DFT results

Crystal, Symmetry, System, expt., Method, Remark, Result
SnNiCdSe4, I-4, in the CdZnSnSe4 lattice, -, DFT (r2SCAN), "doubtful: the run may have ended in a false, metastable or unconverged electronic or spin state", density of states within about 0.2 eV of the Fermi level 0.562 states/eV per atom; spin polarisation near the Fermi level -99.94 %
PdV, Pmma, under uniaxial strain of +0.75% in the [100] direction, -, HSE12, -, "density of states within about 0.2 eV of the Fermi level 0.860 states/eV per atom; mean Fermi velocity 4.126 10⁵ m/s; energy relative to the unstrained cell 0.476 meV/atom; uniaxial stress, positive in tension 1.465 GPa"
fct iron platinum, -, -, "ordered moment 2.8 μB (for Fe, by neutron diffraction, on a bulk sample)", r2SCAN+rVV10, -, density of states within about 0.2 eV of the Fermi level 0.602 states/eV per atom; mean Fermi velocity 5.431 10⁵ m/s; spin polarisation near the Fermi level -53.96 %; largest spin moment on one atom 3.268 μB
BiZrHf, I4/mmm, -, -, TM, -, density of states within about 0.2 eV of the Fermi level 0.747 states/eV per atom
WB2 (tungsten diboride), Pmmn, -, -, WC, -, density of states within about 0.2 eV of the Fermi level 0.153 states/eV per atom
Ga4Zn2InMgBa2, C222, (001) in-plane biaxial strain of -1.5%, -, hybrid DFT (HSE06), doubtful, density of states within about 0.2 eV of the Fermi level 0.359 states/eV per atom
Ti3Mo, Immm, on the lattice of V3Mo, -, MS0, -, density of states within about 0.2 eV of the Fermi level 1.187 states/eV per atom; mean Fermi velocity 3.390 10⁵ m/s
GaV2N, R-3m, -, -, DFT (r2SCAN), -, "density of states within about 0.2 eV of the Fermi level 0.932 states/eV per atom; mean Fermi velocity 3.205 10⁵ m/s; Drude plasma energy (mean over directions) 5.157 eV; Drude plasma energy (in the basal plane) 5.054 eV; Drude plasma energy (along c) 5.357 eV; resistivity times mean free path, ρλ (mean over directions) 7.208 10⁻¹⁶ Ω m²"
MoFeMn2O6, R3, -, "ordered moment 4 μB (for Mn, 10 K, powder neutron diffraction)", r2SCAN-L, doubtful, density of states within about 0.2 eV of the Fermi level 0.455 states/eV per atom; spin polarisation near the Fermi level -61.52 %; largest spin moment on one atom 3.874 μB
AgPt2Hf, P4/mmm, -, -, r2SCAN+SOC, -, density of states within about 0.2 eV of the Fermi level 0.246 states/eV per atom; mean Fermi velocity 7.719 10⁵ m/s
InGaSbP, P4/nmm, on the lattice of InGaSbAs, -, DFT (PBEsol), doubtful, density of states within about 0.2 eV of the Fermi level 0.341 states/eV per atom
VSTe, P3m1, in the SnSTe lattice, -, rVV10, -, density of states within about 0.2 eV of the Fermi level 0.987 states/eV per atom; spin polarisation near the Fermi level 66.17 %; largest spin moment on one atom 1.556 μB